Computed values

alpha-GeTe (space group R3m) by PBEsol → reciprocal of the direction-averaged inverse hole effective mass 0.123 m0, GH 33.27 GPa, aggregate Young's modulus Y (VRH) 79.73 GPa, single-crystal elastic constant C11 106.3 GPa, single-crystal elastic constant C12 18.60 GPa; vs measured: hole mass 0.3 m_e (2e+20 carriers per cm³, density-of-states), shear modulus 20 GPa (resonant ultrasound spectroscopy at room temperature), Young's modulus 50.9 GPa (resonant ultrasound spectroscopy at room temperature)
wurtzite BP, at 2 GPa by PBEsol → a-axis length 3.167 Å, unit-cell edge length c 5.255 Å, calculated density 3.039 g/cm3, mean nearest-neighbour distance 1.945 Å, minimum distance from P to its nearest neighbors 1.945 Å, distance from P to its farthest first-shell neighbor 1.966 Å; vs measured: BP (F-43m) at ambient pressure: density 2.9 g/cm³